C9H15NO7S (P1): calculated and measured properties

Volume. Calculations give 8.41 Å³/atom with r2SCAN+rVV10. In the lab it is 8.82 Å³/atom (150 K, diffraction).